First-principles data

Compound, Space group, Case, Theory, Remark, Result, experiment
Ag3In4Sn, "P3m1, No. 156", "neutral indium-on-tin antisite (In(Sn)), supercell of 32 atoms", BLYP, doubtful, "near-Fermi-level density of states (DOS, window half-width ≈ 0.4 eV) 0.360 states/eV per atom", -
Nb2VAu2, "I4/mmm, No. 139", "neutral niobium-on-vanadium antisite (Nb(V)), supercell of 25 atoms", PBEsol, -, "near-Fermi-level density of states (DOS, window half-width ≈ 0.4 eV) 0.700 states/eV per atom", -
2H-niobium disulphide, -, "germanium atom occupying a sulfur lattice site (Ge(S)), dopant: Ge, 25%", MS2, -, "near-Fermi-level density of states (DOS, window half-width ≈ 0.4 eV) 0.503 states/eV per atom", -
Y3Cu2Ga7, C2/m, "neutral Ga vacancy (7-fold site), 36-atom cell", HSE06, -, "near-Fermi-level density of states (DOS, window half-width ≈ 0.4 eV) 0.320 states/eV per atom", -
τ4-FeAl3Si2, "Pbcn, No. 60", "germanium atom occupying a silicon lattice site (Ge(Si)), 1 out of 8", HSE06, -, "near-Fermi-level density of states (DOS, window half-width ≈ 0.4 eV) 0.206 states/eV per atom", -
Y3Te2S2, P-1, -, SOGGA, -, "near-Fermi-level density of states (DOS, window half-width ≈ 0.4 eV) 0.266 states/eV per atom", -
Heusler MnCo2Ge, -, "sodium atom occupying a germanium lattice site (Na(Ge)), dopant: Na, 25%", HSE06, -, "near-Fermi-level density of states (DOS, window half-width ≈ 0.4 eV) 0.388 states/eV per atom; spin polarisation near the Fermi level -37.27 %; M_tot per cell 30.23 Bohr magnetons; largest atomic spin magnetic moment 4.050 Bohr magnetons", -
Hf6O, "R-3, No. 148", -, vdW-DF-cx, -, "near-Fermi-level density of states (DOS, window half-width ≈ 0.4 eV) 0.588 states/eV per atom", -
Ga5As2Sb3, "Cm, No. 8", "neutral gallium-site vacancy (V(Ga)) (site 2 of 5), supercell of 30 atoms", LDA, -, "near-Fermi-level density of states (DOS, window half-width ≈ 0.4 eV) 0.292 states/eV per atom", -
cubic spinel CuRh2O4, -, -, N12, -, "near-Fermi-level density of states (DOS, window half-width ≈ 0.4 eV) 0.911 states/eV per atom; spin polarisation near the Fermi level -18.58 %; largest atomic spin magnetic moment 0.220 Bohr magnetons", "CuRh2O4 (tetragonally distorted spinel, I41/amd): ordered moment = 0.56 μB (powder, for Cu, 4 K, neutron scattering)"
Y3Fe4Ga4, "I-42m, No. 121", "neutral yttrium-site vacancy (V(Y)), supercell of 33 atoms", r2SCAN, -, "near-Fermi-level density of states (DOS, window half-width ≈ 0.4 eV) 0.651 states/eV per atom; spin polarisation near the Fermi level -10.69 %", -
Hf2Pt2Se3Te5, P1, -, r²SCAN+rVV10, -, "near-Fermi-level density of states (DOS, window half-width ≈ 0.4 eV) 0.173 states/eV per atom", -
Mn2Cu2N, P4/mmm, -, LDA, -, "near-Fermi-level density of states (DOS, window half-width ≈ 0.4 eV) 0.687 states/eV per atom; spin polarisation near the Fermi level -38.22 %; largest atomic spin magnetic moment 3.747 Bohr magnetons", -
In3Ga3Se8, "R-3m, No. 166", "sulfur atom occupying a selenium lattice site (S(Se)) (next to 2 Ga and 2 In), 1 out of 16", r²SCAN+D3(BJ)-ATM+SOC, -, "near-Fermi-level density of states (DOS, window half-width ≈ 0.4 eV) 0.264 states/eV per atom", -
Ge2Si3C3, Amm2, "neutral Si-on-C antisite (site 2 of 2), 32-atom cell", PBEsol, -, "near-Fermi-level density of states (DOS, window half-width ≈ 0.4 eV) 0.119 states/eV per atom", -
CaMg8, "I4/mmm, No. 139", "cadmium atom occupying a magnesium lattice site (Cd(Mg)) (next to 1 Ca and 11 Mg), 1 out of 24", r²SCAN+D3(BJ), -, "near-Fermi-level density of states (DOS, window half-width ≈ 0.4 eV) 0.438 states/eV per atom", -